zircon-type LuPO4: theory against experiment

### C33
| source | value | notes |
|---|---|---|
| DFT-LDA | 408 GPa | calculated |
| r2SCAN+rVV10 | 403 GPa | calculated |
| BLYP | 350 GPa | calculated |
| r²SCAN | 399 GPa | calculated |
| HSE06+D3 | 404 GPa | calculated |
| GGA-PBE | 360 GPa | calculated |
| revPBE | 347 GPa | calculated |
| HSE | 393 GPa | calculated |
| vdW-DF2 | 343 GPa | calculated |
| rev-vdW-DF2 | 375 GPa | calculated |
| HSEsol | 410 GPa | calculated |
| GGA-PBEsol | 381.6 GPa | calculated |
| PBE0 | 394 GPa | calculated |
| RPBE | 342 GPa | calculated |
| expt. | 382 GPa | Brillouin scattering |

### Lattice thermal conductivity at 300 K
| source | value | notes |
|---|---|---|
| r²SCAN | 15.53 W/(m K) | calculated |
| GGA-PBEsol | 14.39 W/(m K) | calculated |
| PET-OMat-S (machine-learned potential) | 11.44 W/(m K) | calculated |
| PET-OMAD-S (machine-learned potential) | 5.338 W/(m K) | calculated |
| Boltzmann equation in PET-MAD, on a structure that the potential relaxed and DFT didn't, by the Boltzmann equation in a learned potential | 12.55 W/(m K) | calculated |
| PET-MAD-S 1.6+D3(BJ) (machine-learned potential) | 13.08 W/(m K) | calculated |
| Boltzmann equation in r2SCAN | 15.6 W/(m K) | calculated |
| expt. | 11.97 W/(m K) | thermal conductivity, polycrystal, 98% dense, 293 K, from thermal diffusivity and specific heat |

### Longitudinal speed of sound
| source | value | notes |
|---|---|---|
| GGA-PBEsol | 6.231 km/s | calculated |
| PET-OMAD-S (machine-learned potential) | 5.705 km/s | calculated |
| r²SCAN | 6.432 km/s | calculated |
| expt. | 6.396 km/s | single crystal, Hill average of earlier measured single-crystal elastic constants |
| expt. | 6.4 km/s | as a Hill average, from the elastic constants |

### Bulk modulus
| source | value | notes |
|---|---|---|
| PBE+D3 | 152 GPa | calculated |
| MS2 | 165 GPa | calculated |
| revPBE | 127 GPa | calculated |
| r²SCAN | 163 GPa | calculated |
| PBE0 | 154 GPa | calculated |
| GGA-PBE | 141 GPa | calculated |
| vdW-DF2 | 139 GPa | calculated |
| HSE | 153 GPa | calculated |
| PBE, Reuss's bound, as under hydrostatic pressure | 135 GPa | calculated |
| DFT-LDA | 176 GPa | calculated |
| revPBE, Reuss's bound, as under hydrostatic pressure | 120 GPa | calculated |
| r2SCANh | 165 GPa | calculated |
| PET-OMat, Reuss's bound at 300 K, on a structure that the potential relaxed and DFT didn't | 137 GPa | calculated |
| revPBE+D3 | 151 GPa | calculated |
| expt. | 169.3 GPa | Hill average of elastic constants measured by Brillouin scattering |

### Highest zone-center phonon (calculated without LO-TO splitting)
| source | value | notes |
|---|---|---|
| GGA-PBE | 1020 cm⁻¹ | calculated |
| GGA-PBEsol | 1041 cm⁻¹ | calculated |
| HSEsol | 1100 cm⁻¹ | calculated |
| PET-OMAD-S (machine-learned potential) | 1015 cm⁻¹ | calculated |
| r²SCAN | 1068 cm⁻¹ | calculated |
| expt. | 1067 cm⁻¹ | 295 K, micro-Raman |
| expt. | 1069 cm⁻¹ | single crystal, polarized micro-Raman at room temperature |

### Debye temperature
| source | value | notes |
|---|---|---|
| GGA-PBEsol | 490.7 K | calculated |
| r²SCAN | 512.8 K | calculated |
| PET-OMAD-S (machine-learned potential) | 477.6 K | calculated |
| expt. | 495.1 K | single crystal, from elastic constants |
| expt. | 495 K | as a Hill average, from the elastic constants |

### Transverse speed of sound
| source | value | notes |
|---|---|---|
| PET-OMAD-S (machine-learned potential) | 3.28 km/s | calculated |
| r²SCAN | 3.482 km/s | calculated |
| GGA-PBEsol | 3.325 km/s | calculated |
| expt. | 3.35 km/s | as a Hill average, from the elastic constants |

### Lattice constant a
| source | value | notes |
|---|---|---|
| PBE0 | 6.825 Å | calculated |
| HSE | 6.826 Å | calculated |
| HSE06+D3 | 6.768 Å | calculated |
| optB88-vdW | 6.826 Å | calculated |
| GGA-PBEsol | 6.795 Å | calculated |
| r²SCAN | 6.796 Å | calculated |
| revPBE+D3 | 6.817 Å | calculated |
| DFT-LDA | 6.709 Å | calculated |
| GGA-PBE | 6.882 Å | calculated |
| AM05 | 6.828 Å | calculated |
| BEEF-vdW | 6.899 Å | calculated |
| RPBE | 6.976 Å | calculated |
| rVV10 | 6.858 Å | calculated |
| LAK | 6.83 Å | calculated |
| expt. | 6.79 Å | 298 K, diffraction |

### Poisson's ratio
| source | value | notes |
|---|---|---|
| HSE | 0.295 | calculated |
| vdW-DF-cx | 0.3 | calculated |
| r²SCAN | 0.298 | calculated |
| PBE+D3 | 0.3 | calculated |
| GGA-PBEsol | 0.301 | calculated |
| BEEF-vdW | 0.289 | calculated |
| r2SCAN+D3 | 0.301 | calculated |
| revPBE | 0.288 | calculated |
| rev-vdW-DF2 | 0.3 | calculated |
| DFT-LDA | 0.307 | calculated |
| GGA-PBE | 0.294 | calculated |
| r2SCAN+D4 | 0.3 | calculated |
| AM05 | 0.295 | calculated |
| PBE0 | 0.296 | calculated |
| expt. | 0.31 | Hill average of elastic constants measured by Brillouin scattering |

### Shear modulus
| source | value | notes |
|---|---|---|
| DFT-LDA | 77.9 GPa | calculated |
| r²SCAN | 76 GPa | calculated |
| r2SCANh | 76.8 GPa | calculated |
| GGA-PBEsol | 72.13 GPa | calculated |
| rev-vdW-DF2 | 71.9 GPa | calculated |
| RPBE | 61.4 GPa | calculated |
| PBE0 | 72.9 GPa | calculated |
| HSE | 73 GPa | calculated |
| GGA-PBE | 67.2 GPa | calculated |
| revPBE | 62.9 GPa | calculated |
| vdW-DF3-opt2 | 72.4 GPa | calculated |
| AM05 | 70.2 GPa | calculated |
| HSEsol | 76.3 GPa | calculated |
| optB86b-vdW | 71.9 GPa | calculated |
| expt. | 73.3 GPa | Hill average of elastic constants measured by Brillouin scattering |